Calculated properties

r2SCAN meta-GGA predicts that ordered Cs2TeSe1.5S0.5 in No. 1 has an electronic permittivity by r2SCAN of 5.42. r2SCAN meta-GGA gives Mg2HfB6 in No. 191 a spin polarisation of the current, negative for the minority spin of 0.00 %. r2SCAN meta-GGA gives NaTa3Ir3CuSnGeSb2 in No. 160 a density of 11.65 g/cm³, an energy above competing phases of 30 meV/atom and a cohesive energy of 5.69 eV/atom. r2SCAN meta-GGA gives CsAuSiP2 in No. 67 a shear modulus of 15 GPa and a Young's modulus of 38 GPa. r2SCAN meta-GGA gives NbBeB in No. 194 a volume of 10.1 Å³ per atom. r2SCAN meta-GGA predicts that the (001) surface of SnGe3O8 in Immm has a surface energy of 1.11 J/m². r2SCAN+U gives Ag2Ni2Mn3FePd2(PO4)6 in No. 5 a largest atomic moment of 4.32 μB, a magnetisation of 0.00 T and a lead of parallel spins over the best other order of -2 meV per magnetic atom. r2SCAN meta-GGA predicts that PbLaCoRuO6 in No. 7 has a formation energy of -1.86 eV per atom. r2SCAN meta-GGA gives CoNi3Si8(111) in No. 221 (spin-unpolarized) a work function of 4.83 eV. r2SCAN+U gives PbBiMnO4 in P-421c a largest atomic moment of 3.37 μB, a magnetisation of 0.00 T and a lead of parallel spins over the best other order of -1 meV per magnetic atom. r2SCAN meta-GGA gives BaCa4Ge2N6 in No. 12 a density of 4.22 g/cm³, an energy above competing phases of -6 meV/atom and a cohesive energy of 4.51 eV/atom. r2SCAN meta-GGA gives the (10-14) surface of LuCu2Zn2P3 in R-3m a surface energy of 0.55 J/m². r2SCAN meta-GGA predicts that Nb3W in Cmmm has a formation energy of -0.01 eV per atom. In the lab, MgWO4 (P2/c) shows a band gap of 4.06 eV (wolframite, monoclinic), an optical gap of 4.17 eV (at an unstated temperature, by ultraviolet–visible spectroscopy, on a sample made by solid-state reaction) and a density of 6.89 g/cm³. r2SCANh gives monoclinic magnesium wolframate a theoretical least direct gap of 4.77 eV, a theoretical band gap with spin-orbit coupling of 4.69 eV, a density of 6.95 g/cm³ and an energy above competing phases of -101 meV/atom. r2SCAN+rVV10 gives SiTeSe in No. 24 a density of 4.41 g/cm³, an energy above competing phases of 18 meV/atom and a cohesive energy of 3.62 eV/atom. r2SCAN+rVV10 predicts that the (001) surface of Cd2Ge2As3P in C2 has a surface energy of 0.80 J/m². In experiments on AlAs (F-43m), the thermal conductivity is 91 W/(m K) (zincblende, 298 K). Boltzmann equation in the hybrid HSE06 gives zinc-blende AlAs in F-43m (temperature: 300) a mean lattice thermal conductivity in HSE06 at 300 K of 97.9 W/(m K), a lattice thermal conductivity in its worst direction at 300 K by the Boltzmann equation in HSE06 of 97.91 W/(m K), a ratio of the best direction's lattice thermal conductivity to the worst's at 300 K by the Boltzmann equation in HSE06 of 1.00, a mean width of the phonons, as a share of their frequency, at 300 K by the Boltzmann equation in HSE06 of 0.25 % and a share of the lattice thermal conductivity that is tunnelling between modes at 300 K by the Boltzmann equation in HSE06 of 0.32 %. HSE06 hybrid DFT gives ordered In0.75Al0.25As in No. 215 a theoretical least direct gap of 1.04 eV. r2SCAN+rVV10 with the gap of HSE06, with independent particles gives Li2ScZrSb8O15N in C2 a film's extinction coefficient k at 193 nm of 1.16 and a film's refractive index n at 193 nm of 2.17. r2SCAN, from the elastic constants predicts that Al2Ge2O7 in No. 10 has a longitudinal sound speed of a polycrystal of 8.74 km/s, a shear sound speed of a polycrystal of 4.95 km/s and a Debye temperature from the elastic constants of 763 K. HSE06 hybrid DFT predicts that V2Ir2Ge9 in No. 44 has a theoretical least direct gap of 0.93 eV, a density of 7.30 g/cm³ and an energy above competing phases of 103 meV/atom. TASK predicts that ordered NaMg0.5Cd0.5P in No. 156 has a theoretical band gap of 1.84 eV. HSE06 hybrid DFT predicts that Zn2AuInSn2Te8 in No. 16 has a theoretical band gap of 0.49 eV. r2SCAN meta-GGA predicts that Os2TiAl in No. 123 has a shear modulus of 120 GPa and a Young's modulus of 312 GPa.